{"formula": "RbIF₂", "sg": "P6₃/mmc", "xc": "HSE06", "remark": "doubtful: two programs disagree under PBEsol", "unit-cell edge length c [angstrom]": 12.76}
{"formula": "zinc aluminate spinel", "observed": "volume 9.44 Å³/atom (diffraction)", "xc": "vdW-DF", "cell volume per atom [Å3/atom]": 10}
{"formula": "VTaGe", "sg": "P4/nmm", "xc": "r2SCAN", "mean density of states in a window of roughly ±0.4 eV centred on EF [states/eV per atom]": 0.544}
{"formula": "LaRbO₂", "sg": "R3m", "xc": "PBEsol", "computed band gap [eV]": 3.5}
{"formula": "magnesium orthosilicate", "sg": "P3̄m1", "case": "(0001) in-plane biaxial strain of +3%", "observed": "unstrained Mg2SiO4 (forsterite): refractive index 1.67 (at 589 nm, single value for birefringent crystal); unstrained Mg2SiO4 (forsterite, Pnma): size of the birefringence 0.035 (at 589 nm)", "xc": "r²SCAN+D3(BJ)-ATM", "lowest zone-center optical phonon frequency (negative if imaginary) [cm⁻¹]": 163.0, "relative permittivity εr (electronic contribution, averaged over directions)": 2.694, "isotropically averaged refractive index n(λ → ∞)": 1.641, "signed birefringence (nε − nω)": 0.013}
{"formula": "ordered Cd₀.₇₅Hg₀.₂₅Pt", "sg": "I4/mmm", "xc": "HSE06", "mean density of states in a window of roughly ±0.2 eV centred on EF [states/eV per atom]": 0.197, "Hill shear modulus [GPa]": 56.15, "aggregate Young's modulus Y (VRH) [GPa]": 150.3, "elastic stiffness c11 [GPa]": 208.2, "elastic stiffness c12 [GPa]": 117.3, "elastic stiffness c13 [GPa]": 134.0}
{"formula": "NbSrNO₂", "sg": "P4mm", "observed": "NbSrNO2 (alloy, I4/mcm): band gap 1.9 eV (optical absorption edge)", "xc": "PBEsol", "computed band gap [eV]": 1.1}
{"formula": "GaAlSeS", "sg": "Pm", "xc": "BLYP+D3(BJ)", "K0 [GPa]": 40}